Formula, Space group, System, experiment, Functional, Net moment [μB/atom]
NiCrAs, Pmm2, -, "NiCrAs (P-62m): saturation moment per atom = 0.3713 μB (powder, 4.2 K, SQUID magnetometry)", GGA-PBE, 0.77
PdCo, R-3m, "(1,1) superlattice", "PdCo (alloy, Fm-3m): saturation moment per atom = 1.165 μB (magnetic induction)", GGA-PBE, 1.07
FeMnPb4Se4Te2, P3m1, "(1,1) superlattice", -, GGA-PBEsol, 0.73
CoFeSb2PS, Pm, "(1,1) superlattice", -, GGA-PBEsol, 0.12